PbAl2ZrO6 (space group P-3m1), (10-10) face, 9.0 Å slab | HSEsol | computed smallest direct gap 3.612 eV
SrHOI (space group Pnma), (110) face, 9.2 Å slab | HSE06 | computed smallest direct gap 4.447 eV
Sn2PtSe6 (space group C2/m), 2D slab, 2-layer slab | HISS+SOC | computed smallest direct gap 1.756 eV
YLuO3 (space group R-3), (0001) surface, 9.9 Å film | HSE06 | computed smallest direct gap 3.740 eV
BaSr2Sc2O6 (space group I4/mmm), (101) surface, 4.0 Å film | r2SCAN+D3(BJ)-ATM | computed smallest direct gap 3.639 eV
Cd2HgO3 (space group Imm2), (010) face, 16.2 Å slab | HSE06 | computed smallest direct gap 0.776 eV
Sr2ZnPAs (space group P21/m), (100) face, 21.1 Å slab | HISS | computed smallest direct gap 1.384 eV
ordered Mg0.2Cd0.8Se0.4Te0.6 (space group Cm), (010) face, 6.7 Å slab | HISS | computed smallest direct gap 2.753 eV
BaIn2Te4 (space group I422), (100) face, 16.9 Å slab | HSE06 | computed smallest direct gap 1.911 eV
Cu2GeS3 (space group Fdd2) | HSE12s | computed smallest direct gap 1.306 eV; vs experiment: Cu2GeS3 (Cc): band gap 1.65 eV (powder, 295 K, quantum-efficiency edge)
NaCuZrTe3 (space group Pnma), (100) face, 7.4 Å slab | HSE06 | computed smallest direct gap 0.590 eV
KNaPH (space group P3m1), (11-20) face, 9.9 Å slab | TM | computed smallest direct gap 1.026 eV
KBiSe2 (space group R3m), (11-20) face, 6.3 Å slab | GW (G₀W₀@r2SCAN) | computed smallest direct gap 2.812 eV; vs experiment: bulk KBiSe2 (alloy, Fm-3m): band gap 0.84 eV (diffuse reflectance)
NaSnBr3 (space group Cmc21), sheet, 1 layer | HISS | computed smallest direct gap 3.549 eV | directionally averaged hole effective mass (harmonic mean) 0.943 m₀
double perovskite Ca2AlNbO6 | vdW-DF3-opt2 | computed smallest direct gap 3.721 eV
RbAgH2Br4 (space group I222) | r2SCAN | computed smallest direct gap 3.642 eV